Calculations on tetragonal strontium lutetium iron oxide SrLuFe2O5 (space group P4/mmm, no. 123) with DFT (PBEsol) yield a DOS within ~0.2 eV of E_F of 0.431 states/eV per atom, a spin polarization near E_F of -40.11 %, a Voigt–Reuss–Hill shear modulus of 76.74 GPa, a VRH-averaged elastic modulus E of 193.8 GPa, a C11 of 304.6 GPa and a C12 of 146.9 GPa.
Calculations on tetragonal Si2Y (under biaxial strain of +3.6% in the (001) plane) with r2SCAN+D3(BJ) yield a DOS within ~0.2 eV of E_F of 0.430 states/eV per atom and a ⟨σ_∥⟩ (tension positive) of 0.481 GPa.
With DFT (PBEsol), we obtain for monoclinic Nb2Co7 intermetallic (space group C2/m, no. 12) (at p = 5 GPa) a DOS within ~0.2 eV of E_F of 1.495 states/eV per atom, a spin polarization near E_F of -41.03 % and a largest on-site spin moment of 0.852 μ_B.
Calculations on trigonal titanium tin platinum selenide TiSnPtSe6 (space group P3m1, no. 156) with DFT-LDA yield a DOS within ~0.2 eV of E_F of 0.222 states/eV per atom.
Calculations on tetragonal LaNiRhSbSn (space group P4/nmm, no. 129) (under biaxial strain of -2% in the (100) plane) with DFT (PBEsol) yield a DOS within ~0.2 eV of E_F of 0.618 states/eV per atom, a total energy per atom referenced to zero strain of 11.05 meV/atom and a ⟨σ_∥⟩ (tension positive) of -4.506 GPa.
Calculations on monoclinic Nb3V3Fe2 intermetallic (space group C2/m, no. 12) with r2SCAN meta-GGA yield a DOS within ~0.2 eV of E_F of 0.637 states/eV per atom and a total energy minus that of the Fmmm configuration in which 75% of pairs are unlike of -22.5 meV/atom.
With DFT (PBEsol), we obtain for C40 TaSi2 (space group P6422) (+1.5% biaxial strain in the (0001) plane, other dimensions held) a DOS within ~0.2 eV of E_F of 0.358 states/eV per atom, a total energy per atom referenced to zero strain of 8.950 meV/atom and a ⟨σ_∥⟩ (tension positive) of 6.511 GPa.
Calculations on hexagonal Zr3Co2Ga3 intermetallic (space group P-62m, no. 189) (+2.25% [1-100]/[0001] shear strain) with optPBE-vdW yield a DOS within ~0.2 eV of E_F of 0.580 states/eV per atom.
Calculations on monoclinic S3Si (space group P2_1/m, no. 11) (at p = 1.5 GPa) with r2SCAN+rVV10 yield a DOS within ~0.2 eV of E_F of 0.231 states/eV per atom.
Calculations on Mg5AgIn (space group P4/mmm) with HSEsol yield a DOS within ~0.2 eV of E_F of 0.278 states/eV per atom.
Calculations on rhombohedral Ti2Ta5 intermetallic (space group R-3m, no. 166) (+2% [11-20] uniaxial strain) with DFT (PBEsol) yield a DOS within ~0.2 eV of E_F of 1.651 states/eV per atom, a total energy per atom referenced to zero strain of 3.034 meV/atom and a uniaxial normal stress (compression negative) of 2.766 GPa.
Calculations on double perovskite Ba2FeMoO6 ((110) biaxial strain, ε_∥ = -2.4%, ε_⊥ = 0) with r2SCAN meta-GGA yield a DOS within ~0.2 eV of E_F of 0.166 states/eV per atom, a spin polarization near E_F of -100 %, a largest on-site spin moment of 3.884 μ_B and a ⟨σ_∥⟩ (tension positive) of -10.38 GPa. Experimentally, unstrained Ba2FeMoO6 (Fm-3m) has an ordered moment of 4.1 μB (for Fe, 10 K, neutron powder diffraction).